First-principles data

ThSiTe in I4/mmm by r2SCAN+rVV10 → modulus of rigidity (G) 47 GPa, E 119 GPa
Ti<sub>6</sub>InSb in Amm2, #38 by r²SCAN → modulus of rigidity (G) 49 GPa, E 129 GPa
Ba<sub>3</sub>Ta<sub>2</sub>O<sub>8</sub> in R-3m, #166 by r²SCAN → modulus of rigidity (G) 28 GPa, E 74 GPa
Ba<sub>2</sub>MgAsP in Cmc2<sub>1</sub>, #36 by r²SCAN → modulus of rigidity (G) 23 GPa, E 57 GPa
δ′-LiAl<sub>3</sub> by r²SCAN → modulus of rigidity (G) 50 GPa, E 120 GPa
V5Se4 in I4/m by GGA-PBEsol → modulus of rigidity (G) 72 GPa, E 181 GPa
LiTiAl6 in P4/mmm by r²SCAN → modulus of rigidity (G) 73 GPa, E 174 GPa
Cu<sub>4</sub>Al in P2<sub>1</sub>3, #198 by r²SCAN → modulus of rigidity (G) 55 GPa, E 148 GPa
antiperovskite Ti<sub>3</sub>TlC by r²SCAN → modulus of rigidity (G) 82 GPa, E 209 GPa
Er6Al2Ge7 in C2/m by r²SCAN → modulus of rigidity (G) 58 GPa, E 142 GPa
Ti<sub>4</sub>Ta<sub>2</sub>C<sub>5</sub> in C2/m, #12 by r²SCAN → modulus of rigidity (G) 171 GPa, E 411 GPa
CaFeAl<sub>4</sub> in Pmma, #51 by r²SCAN → modulus of rigidity (G) 57 GPa, E 136 GPa
Mg<sub>4</sub>TiN<sub>4</sub> in Cmcm, #63 by r²SCAN → modulus of rigidity (G) 62 GPa, E 162 GPa
LaTiGe<sub>3</sub> in P6<sub>3</sub>/mmc, #194 by r²SCAN → modulus of rigidity (G) 68 GPa, E 164 GPa
ZnBe2S3 in Fdd2 by r²SCAN → modulus of rigidity (G) 55 GPa, E 138 GPa
Mg<sub>2</sub>CdSe<sub>3</sub> in Cc, #9 by r²SCAN → modulus of rigidity (G) 17 GPa, E 45 GPa
ZnSe by r2SCAN+rVV10 → modulus of rigidity (G) 30 GPa, E 78 GPa [observed: shear modulus = 28.9 GPa (polycrystal, ultrasonic pulse-echo overlap), Young's modulus = 71 GPa (polycrystal)]
Sc<sub>2</sub>Se<sub>3</sub> in Fddd, #70 by r²SCAN → modulus of rigidity (G) 35 GPa, E 87 GPa
MnCo3Ge2 in P-3m1 by r²SCAN → modulus of rigidity (G) 87 GPa, E 227 GPa
Y<sub>2</sub>FeC<sub>2</sub> in C2/m, #12 by r²SCAN → modulus of rigidity (G) 56 GPa, E 142 GPa
Cs<sub>2</sub>MgSn in Cmcm, #63 by r²SCAN → modulus of rigidity (G) 5 GPa, E 13 GPa
orthorhombic Fe<sub>3</sub>B by r²SCAN → modulus of rigidity (G) 107 GPa, E 274 GPa [observed: Fe3B (amorphous): Young's modulus = 175.5 GPa (293 K)]
CaPtGa in Pnma, #62 by r²SCAN → modulus of rigidity (G) 26 GPa, E 70 GPa
ScTi4N5 in C2/m by r²SCAN → modulus of rigidity (G) 192 GPa, E 468 GPa